{"formula": "trigonal Sn3PtS4Se4", "sg": "P3m1", "case": "neutral Pt vacancy defect, 48-atom supercell, elemental reference states", "xc": "vdW-DF2", "remark": "doubtful: it includes the strain energy of another functional's geometry", "E_f [eV]": 3.92}
{"formula": "cubic SnP2", "sg": "Pa-3", "xc": "MACE-MPA-0 (machine-learned potential)", "enthalpy of formation [eV per atom]": -0.01}
{"formula": "tetragonal WMoPt2", "sg": "P4/mmm", "case": "neutral Pt vacancy defect, 32 atoms/cell", "xc": "DFT-r2SCAN", "average outward displacement of the defect's nearest neighbors [Å]": -0.058, "largest displacement magnitude among host-lattice atoms [Å]": 0.084}
{"formula": "(11-20) rhombohedral B2PSb surface", "sg": "R3m", "case": "film thickness 8.6 Å", "xc": "rev-vdW-DF2", "ionization energy [eV]": 5.17}
{"formula": "InAl7As8", "sg": "Pmm2", "case": "neutral As vacancy (site 2 of 6), 32-atom cell", "xc": "DFT-HSE06", "computed energy separation between the highest filled and lowest empty states [eV]": 0.000, "largest local magnetic moment (spin contribution) [μ_B]": 0.054}
{"formula": "(100) tetragonal VPt4 surface", "sg": "I4/m", "case": "film thickness 9.2 Å", "xc": "WC", "electronic density of states near the Fermi level (within about 0.2 eV) [states/eV per atom]": 0.863}
{"formula": "tetragonal Ti5Te4", "sg": "I4/m", "case": "Cu atom occupying a Ti lattice site (12-fold site), 1-in-15 replacement", "xc": "DFT-r2SCAN", "substitution energy [eV]": 0.98}
{"formula": "orthorhombic SnSi7", "sg": "Pmm2", "case": "P atom occupying a Si lattice site (site 4 of 7), 1-in-28 replacement", "xc": "DFT-PBEsol", "remark": "doubtful", "substitution energy [eV]": 0.25}
{"formula": "B20 PtAl", "sg": "P213", "case": "Ni atom occupying a Pt lattice site, 1-in-32 replacement", "xc": "r2SCAN+SOC", "remark": "doubtful", "electronic density of states near the Fermi level (within about 0.4 eV) [states/eV per atom]": 0.191}
{"formula": "rhombohedral Na2CaMgBr6", "sg": "R3", "xc": "DFT-HSE06", "harmonic mean of the directional hole effective masses [m_0]": 0.992}
{"formula": "(001) tetragonal NbMn4P2 surface", "sg": "P42/mnm", "case": "film thickness 3.6 Å", "xc": "HISS", "electronic density of states near the Fermi level (within about 0.4 eV) [states/eV per atom]": 0.617}
{"formula": "Mg4Zn3", "sg": "P63/m", "case": "(0001) surface, 4.6 Å film", "xc": "optPBE-vdW", "remark": "doubtful: it includes the strain energy of another functional's geometry", "surface formation energy [J m⁻²]": 0.66}
{"formula": "tetragonal Ta2Ti5WMo4", "sg": "I4/mmm", "xc": "EAM (force field)", "remark": "doubtful: the cell and its end members may not have kept one structure", "ΔH_mix relative to TaW3Mo2 (P4/mmm) and TaTi3Mo2 (P4/mmm) [meV/atom]": 56.47}
{"formula": "(010) orthorhombic WMo2Ge6 surface", "sg": "Immm", "case": "film thickness 12.3 Å", "xc": "DFT-r2SCAN", "mean NN distance [Å]": 2.655, "geometric slab thickness excluding atomic radii [Å]": 10.83, "minimum interatomic distance [Å]": 2.621}
{"formula": "(001) orthorhombic Ca2MgO3 surface", "sg": "Immm", "case": "film thickness 19.5 Å", "xc": "HSEsol", "computed Eg^dir [eV]": 3.239}
{"formula": "rhombohedral KNa2SbCl6", "sg": "R3", "case": "Cd atom occupying a Na lattice site (site 1 of 2), 1-in-8 replacement", "xc": "DFT-HSE06", "substitution energy [eV]": 3.60}
{"formula": "(001) orthorhombic MgScNi surface", "sg": "Cmcm", "case": "film thickness 9.4 Å", "xc": "DFT-HSE06", "electronic density of states near the Fermi level (within about 0.2 eV) [states/eV per atom]": 0.612}
{"formula": "URhAl", "sg": "P-62m", "case": "Ir substituting for Rh (next to 6 Al and 3 U), 1 in 9", "xc": "DFT-HSE06", "electronic density of states near the Fermi level (within about 0.4 eV) [states/eV per atom]": 0.498, "spin polarization P close to the Fermi level [%]": 6.82, "net μ_spin per cell [μ_B]": 20.48, "largest local magnetic moment (spin contribution) [μ_B]": 1.990}
{"formula": "(001) tetragonal NbPt8 surface", "sg": "I4/mmm", "case": "film thickness 3.9 Å", "xc": "rMS-RPBEl", "electron work function [eV]": 5.47}
{"formula": "(001) monoclinic CoCu2 surface", "sg": "P2/m", "case": "film thickness 18.5 Å", "xc": "HSEsol", "remark": "doubtful: it includes the strain energy of another functional's geometry", "surface formation energy [J m⁻²]": 1.91}
{"formula": "BaCa3Ag4Se2Te2F4", "sg": "I4mm", "xc": "SevenNet-l3i5 (machine-learned potential)", "arithmetic mean of the Voigt and Reuss shear moduli [GPa]": 19.08, "Young's modulus (Voigt–Reuss–Hill average) [GPa]": 50.65, "maximum zone-centre vibrational frequency of the computational cell [cm-1]": 313.5, "ΔH_mix relative to Ba2Ag2SeTeF2 (P4mm) and Ca2Ag2SeTeF2 (P4mm) [meV/atom]": 11.56, "Poisson's ratio (Voigt–Reuss–Hill average)": 0.327, "polycrystalline longitudinal sound velocity [km/s]": 3.608}
{"formula": "LuSeO3F", "sg": "P21/m", "xc": "r2SCAN+D4", "computed Eg^dir [eV]": 4.594}
{"formula": "(11-20) rhombohedral Mg4SeTe3 surface", "sg": "R3m", "case": "film thickness 8.9 Å", "xc": "PET-MAD-S 1.6 (machine-learned potential)", "surface formation energy [J m⁻²]": 0.38}
{"formula": "cubic Pt7Cu", "sg": "Fm-3m", "case": "Zn atom occupying a Pt lattice site (next to 12 Pt), 1-in-28 replacement", "xc": "DFT-r2SCAN", "electronic density of states near the Fermi level (within about 0.4 eV) [states/eV per atom]": 1.017}
{"formula": "Cu8P", "sg": "I4/mmm", "case": "(100) surface, 3.8 Å film", "xc": "DFT-PBEsol", "surface formation energy [J m⁻²]": 1.85}
{"formula": "UNCl", "sg": "P4/nmm", "xc": "PBEsol+U+SOC", "largest local magnetic moment (spin contribution) [μ_B]": 1.390, "maximum absolute local orbital moment [μ_B]": 1.555}
{"formula": "2H-NbSe2", "sg": "P63/mmc", "case": "Pd substituting for Nb, 1 in 8", "xc": "DFT-r2SCAN", "remark": "doubtful: the cells may differ in a second way, such as a distortion that only some of them made, so their differences needn't come from the stated change", "electronic density of states near the Fermi level (within about 0.4 eV) [states/eV per atom]": 0.460}
{"formula": "HfCoGe", "sg": "Pnma", "case": "(100) surface, 12.8 Å film", "xc": "DFT-r2SCAN", "electron work function [eV]": 4.79}
{"formula": "(110) tetragonal SrZrPd2 surface", "sg": "P4/mmm", "case": "film thickness 7.2 Å", "xc": "DFT (LDA)", "remark": "doubtful", "electron work function [eV]": 2.48}
{"formula": "monoclinic MnFe3Al2B4", "sg": "Cm", "experiment": "Fe0.75Mn0.25Al0.5B (alloy, Cmmm): saturation moment per atom 0.36 μB (2 K, SQUID saturation magnetization)", "xc": "DFT-PBEsol", "magnetic moment per atom [Bohr magnetons per atom]": 0.43}
{"formula": "tetragonal ZrWO4", "sg": "I41/amd", "xc": "MS0", "remark": "doubtful: it includes the strain energy of another functional's geometry", "enthalpy of formation [eV per atom]": -2.45}
{"formula": "monoclinic TiTa2C2", "sg": "C2/c", "case": "O atom occupying a C lattice site, 1-in-12 replacement", "xc": "r2SCAN+D3(BJ)-ATM", "electronic density of states near the Fermi level (within about 0.4 eV) [states/eV per atom]": 0.464}